First-principles data

LDA predicts that NiV₂O₆ in C2/m, #12 has a largest atomic spin magnetic moment of 1.413 μ_B.

rev-vdW-DF2 gives MnNiCl2I2 in Cm a largest atomic spin magnetic moment of 4.347 μ_B.

PBE+U gives Mn₂Ag₅O₆ in P3̄1m, #162 a largest atomic spin magnetic moment of 3.880 μ_B.

HSE predicts that ordered Ba₀.₅Sr₀.₅RuO₃ in Amm2, #38 (uniaxial [100] strain of +1.5%) has a largest atomic spin magnetic moment of 1.184 μ_B.

GGA-PBEsol gives LiSrTiH₆ in F4̄3m, #216 (uniaxial [111] strain of -1%) a largest atomic spin magnetic moment of 0.641 μ_B, a strain energy per atom of 0.230 meV/atom and a uniaxial stress (tension positive) of -0.404 GPa.

PBE+U predicts that V₄Sb₂O₉ in Pbam, #55 has a largest atomic spin magnetic moment of 1.910 μ_B.

LDA predicts that Cu2TlSe2O10 in C2/m (-1.5% biaxial strain in the (001) plane) has a largest atomic spin magnetic moment of 0.000 μ_B.

rVV10+U predicts that TiVO₄ in Pmn2₁, #31 has a largest atomic spin magnetic moment of 0.770 μ_B.

PBE+U gives TlCrVO₅ in Pmn2₁, #31 a largest atomic spin magnetic moment of 2.080 μ_B.

GGA-PBEsol gives clinopyroxene CaFeSi₂O₆ (+2% equibiaxial strain in (100)) a largest atomic spin magnetic moment of 3.409 μ_B, a strain energy per atom of 4.650 meV/atom and a ⟨σ∥⟩ (tension positive) of 3.243 GPa.

GGA-PBEsol predicts that KMnF₃ in Pm3̄m, #221 (at the lattice parameters of KCuF₃) has a largest atomic spin magnetic moment of 4.435 μ_B. In experiments on unstrained KMnF3 (perovskite, Pm-3m), the ordered moment is 5.1 μB (for Mn, neutron diffraction).

rSCAN gives KCr₃O₈ in C2/m, #12 a largest atomic spin magnetic moment of 1.780 μ_B.

LDA predicts that MoCo₂Al in P4/mmm, #123 (remark: doubtful) has a largest atomic spin magnetic moment of 0.000 μ_B.

PBE+D3(BJ) predicts that W₃ReS₈ in P6̄m2, #187 (0.5 GPa) (remark: doubtful) has a largest atomic spin magnetic moment of 0.265 μ_B.

r²SCAN predicts that CaFe4O7 in C2/c has a largest atomic spin magnetic moment of 3.980 μ_B.

r²SCAN gives crednerite CuMnO₂ (under +5.4% shear between [001] and [010]) (remark: not the ground state) a largest atomic spin magnetic moment of 3.309 μ_B. Measurements on unstrained CuMnO2 (C2/m) find an ordered moment of 3.03 μB (for Mn, 4 K, neutron powder diffraction).

GGA-PBE gives ZrCrSi in Pnma a largest atomic spin magnetic moment of 0.000 μ_B.

PBEsol+U gives K₂NiF₄ in I4/mmm, #139 (+2.4% equibiaxial strain in (001)) a largest atomic spin magnetic moment of 1.846 μ_B. In the lab, unstrained K2NiF4 (K2NiF4 type, I4/mmm) shows an ordered moment of 2 μB (for Ni).

r2SCAN+rVV10 gives CaMnSb₂ in I4/mmm, #139 (8 GPa) a largest atomic spin magnetic moment of 3.897 μ_B.

LDA predicts that CdMnSe₂ in Pm, #6 (ε_biax = +3% in the (100) plane, all other strains zero) has a largest atomic spin magnetic moment of 4.574 μ_B, a strain energy per atom of 17.47 meV/atom and a ⟨σ∥⟩ (tension positive) of 3.513 GPa.

PBE+U predicts that Eu₁₄Ga₃As₉P₃ in R3, #146 has a largest atomic spin magnetic moment of 6.720 μ_B.

LDA+U gives PbCaFeTaO6 in F-43m a largest atomic spin magnetic moment of 4.167 μ_B.

PBE+rVV10L gives CdCl2-type CoCl2 in R-3m (-1.6% uniaxial strain along [11-20]) a largest atomic spin magnetic moment of 2.520 μ_B. In experiments on unstrained CoCl2 (rhombohedral, R-3m), the ordered moment is 3.1 μB (for Co, neutron diffraction).

GGA-PBE gives TiVP₄O₁₄ in P1, #1 (ε_biax = +2% in the (001) plane, all other strains zero) a largest atomic spin magnetic moment of 0.796 μ_B, a strain energy per atom of 4.953 meV/atom and a ⟨σ∥⟩ (tension positive) of 2.864 GPa.

GGA-PBE gives FeInO3 in R32 (at 4 GPa) a largest atomic spin magnetic moment of 3.848 μ_B.

r²SCAN gives CsCrSe₂O₆ in P6₃mc, #186 a largest atomic spin magnetic moment of 2.880 μ_B.

LDA+U predicts that CoMgCr4O8 in F-43m (remark: not the ground state) has a largest atomic spin magnetic moment of 2.935 μ_B.

HSEsol gives AgCrS2 in R3m (+2% biaxial strain in the (0001) plane) a largest atomic spin magnetic moment of 2.814 μ_B. Experiment gives AgCrS2 (R3m) an ordered moment of 2.66 μB (for Cr, at 1.5 K, by neutron diffraction, on a powder).

GGA-PBE predicts that La₂HfCo₁₆ in R3m, #160 has a largest atomic spin magnetic moment of 1.510 μ_B.

r²SCAN gives CuFe₂Sb₂O₈ in P1̄, #2 a largest atomic spin magnetic moment of 3.670 μ_B.

GGA-PBE gives Li₂MnCl₄ in Fmmm, #69 (-1.5% equibiaxial strain in (001)) a largest atomic spin magnetic moment of 4.371 μ_B, a strain energy per atom of 1.881 meV/atom and a ⟨σ∥⟩ (tension positive) of -0.942 GPa.

WC predicts that NaMnF₃ in Pm3̄m, #221 has a largest atomic spin magnetic moment of 4.257 μ_B.